Crystal	Symmetry	Case	Functional	Remark	Result	observed
orthorhombic Hg2Mn2MgTe5	No. 44	-	AM05+U	not the ground state	largest spin moment on one atom 4.572 μB	-
triclinic Cr3VSe5S	No. 1	-	HSE06	-	largest spin moment on one atom 3.186 μB	-
GeCu2O4	C2/c	-1.2% uniaxial strain along [100]	r²SCAN+D3(BJ)	-	largest spin moment on one atom 0.685 μB	GeCu2O4 (I41/amd): ordered moment = 0.89 μB (for Cu, roughly, at 2 K, by neutron diffraction, on a powder)
ZrRuNiMg	F-43m	on the lattice of ZrRuNiIn	BEEF-vdW	doubtful	largest spin moment on one atom 0.000 μB	-
rhombohedral CeRbS2	No. 166	-	HSE03	-	largest spin moment on one atom 0.986 μB	-
cubic OsLaRa2O6	No. 225	-	r²SCAN	not the ground state	largest spin moment on one atom 1.622 μB	-
VInPF6	P3	-	N12-SX	-	largest spin moment on one atom 2.673 μB	-
CdMoF6	R-3	-	BEEF-vdW	-	largest spin moment on one atom 1.712 μB	-
NaMoTl2F6	Fm-3m	+2% biaxial strain in the (111) plane, other dimensions held	HSE06	-	largest spin moment on one atom 2.001 μB; energy relative to the unstrained cell 3.639 meV/atom; mean in-plane stress, positive in tension 1.657 GPa	-
monoclinic Cr2Se3S	No. 8	-	HSE06	doubtful	largest spin moment on one atom 2.671 μB	-
trigonal CuAgF6	No. 149	+1.2% shear deformation between [11-20] and [1-100]	LDA+U	doubtful: a missing or small moment may come from starting with too little spin, or none	largest spin moment on one atom 0.000 μB; energy relative to the unstrained cell 0.105 meV/atom; shear stress 0.240 GPa	-
CuScBiCrO6	Cm	-	LDA+U	-	largest spin moment on one atom 2.264 μB	-
tetragonal AlNi2AgO4	No. 121	(110)-plane biaxial strain: -1.2%	PBEsol+U	-	largest spin moment on one atom 1.643 μB	-
ZnLa2VO6	R-3	-	r²SCAN+D3(BJ)	-	largest spin moment on one atom 0.829 μB	-
PbRuTeO6	P312	+1% biaxial strain in the (0001) plane	PBEsol	-	largest spin moment on one atom 1.187 μB; energy relative to the unstrained cell 2.289 meV/atom; mean in-plane stress, positive in tension 2.587 GPa	-
trigonal MoSrF6	No. 149	(11-20)-plane biaxial strain: -0.8%	AM05	-	largest spin moment on one atom 1.632 μB; energy relative to the unstrained cell 0.180 meV/atom; mean in-plane stress, positive in tension -0.231 GPa	-
tetragonal CuFeC5N6O	No. 107	(001)-plane biaxial strain: +2.4%	DSH	-	largest spin moment on one atom 1.129 μB	-
monoclinic CuBrCl	No. 11	keeping the AgBrCl lattice	r²SCAN+D3(BJ)	-	largest spin moment on one atom 0.515 μB	-
triclinic RuLaBa2O6	No. 2	(100)-plane biaxial strain: -0.5%	rev-vdW-DF2	not the ground state	largest spin moment on one atom 1.943 μB	unstrained RuLaBa2O6 (P-1): ordered moment = 1.96 μB (powder, for Ru, neutron diffraction)
trigonal ZnCoSr2O2Se2	No. 156	under uniaxial strain of -1.5% in the [11-20] direction, other dimensions fixed	LC-ωPBE	not the ground state	largest spin moment on one atom 2.567 μB	-
trigonal Pd2MnO6	No. 162	-	MS2	-	largest spin moment on one atom 2.681 μB	-
α-MnSe	Fm-3m	-	HSE06	not the ground state	largest spin moment on one atom 4.702 μB	-
rhombohedral cobalt metastannate	No. 148	-	r²SCAN	-	largest spin moment on one atom 2.637 μB	-
Ba2MnTeO6	Fm-3m	-	PBE0	not the ground state	largest spin moment on one atom 4.439 μB	ordered moment = 4.34 μB (for Mn, 2.1 K, neutron powder diffraction)